Computed values

Rb2SnBr4Cl2 (I4/mmm) | DFT (PBEsol) | lattice constant a: 7.444 Å | lattice constant c: 10.36 Å | density: 3.936 g/cm³ | mean distance to the nearest neighbour: 2.800 Å
InGaP2 (P-4m2, tetragonal), using the InGaAs2 cell parameters | r²SCAN+rVV10+SOC | lowest optical phonon at the zone centre (negative if imaginary): 88.79 cm⁻¹
D023 ZrAl3 (I4/mmm, tetragonal) | DFT (PBEsol) | volume: 17.1 Å³/atom [observed: volume = 17.28 Å³/atom (diffraction)]
In4P3As (R-3m, rhombohedral), biaxial ε_∥ = -1.6%, (10-10) plane | DFT (PBE) | volume: 21.9 Å³/atom
GeSb2STe3, two-dimensional structure, +3% in-plane uniaxial strain perpendicular to the shortest lattice vector | DFT (PBE) | computed smallest direct gap: 0.438 eV
SiGe (P-3m1), -1.2% biaxial strain in the (0001) plane | Tersoff (force field) | energy relative to the unstrained cell: 3.905 meV/atom | mean in-plane stress, positive in tension: -2.489 GPa
Mn3SnC (Pm-3m), -2% biaxial strain in the (001) plane | DFT (PBE) | density: 8.544 g/cm³ | mean distance to the nearest neighbour: 2.079 Å | shortest distance from Mn to its first shell of neighbours: 1.909 Å | longest distance from Mn to its first shell of neighbours: 1.971 Å | strain normal to the (001) plane: 1.207 %
Sr2Cl2BrI (R3m, rhombohedral), biaxial ε_∥ = +1.2%, (0001) plane | DFT (PBE) | electron effective mass: 0.35 m_e
alpha-LiFePO4, biaxial ε_∥ = -0.5%, (001) plane | DFT (PBEsol) | largest spin moment on one atom: 3.581 μB | energy relative to the unstrained cell: 0.456 meV/atom | mean in-plane stress, positive in tension: -1.044 GPa [observed: unstrained LiFePO4 (olivine, Pnma): ordered moment = 3.93 μB (single crystal, for Fe, 10 K, single-crystal neutron diffraction)]
Ti3Ag (Pm-3m, cubic), biaxial ε_∥ = -1%, (001) plane | DFT (PBE) | density of states within about 0.2 eV of the Fermi level: 1.698 states/eV per atom | mean Fermi velocity: 1.641 10⁵ m/s | spin polarisation near the Fermi level: -13.68 % | largest spin moment on one atom: 0.222 μB | energy relative to the unstrained cell: 1.384 meV/atom | mean in-plane stress, positive in tension: -1.183 GPa
Al4SeS3 (Pm) | DFT (PBE) | hole mass (harmonic mean over directions): 0.872 m_e
anti-ThCr2Si2-type La2BiO2 | r2SCAN meta-GGA | formation energy: -2.98 eV/atom
Ti2Sn3O10 (P42/mnm, tetragonal) | r2SCAN meta-GGA | electron effective mass: 1.00 m_e
NiO8F2, two-dimensional structure | DFT (PBEsol) | density of states within about 0.2 eV of the Fermi level: 0.527 states/eV per atom | spin polarisation near the Fermi level: -87.23 % | largest spin moment on one atom: 1.364 μB
Sc3AlN4 (P-43m, cubic) | DFT (PBEsol) | static dielectric constant: 12.0
Pt2CoNiSi4 (Pm, monoclinic) | DFT (PBE) | density of states within about 0.2 eV of the Fermi level: 0.289 states/eV per atom
In2AlP2As (Imm2, orthorhombic), uniaxial [010] strain of -3% | GW (G0W0 from PBE) | computed smallest direct gap: 1.653 eV
YLuSi2O7 (C2, monoclinic) | r2SCAN meta-GGA | formation energy: -3.50 eV/atom
3C-AlN, uniaxial [111] strain of +1.5% | MEAM (force field) | energy relative to the unstrained cell: 1.893 meV/atom | uniaxial stress, positive in tension: 3.937 GPa
Lu2InGaO6 (P-6m2) | MACE-MPA-0+D3(BJ) (machine-learned potential) | formation energy: -2.91 eV/atom
HfAsI (P3m1, trigonal) | PBE+D3(BJ) | bulk modulus: 32 GPa
SiGe2P4 (P21/m, monoclinic) | PET-OMAD-S (machine-learned potential) (remark: without LO-TO splitting) | highest zone-center phonon: 494 cm-1
antifluorite K2ReCl6 (Fm-3m, cubic) | r2SCAN meta-GGA (remark: not the ground state) | Poisson's ratio (Hill average): 0.274 | longitudinal speed of sound in a polycrystal: 3.032 km/s | transverse speed of sound in a polycrystal: 1.692 km/s | elastic Debye temperature: 188.0 K
CaMg2AsBi (P3m1, trigonal) | DFT (PBEsol) | electron effective mass: 0.08 m_e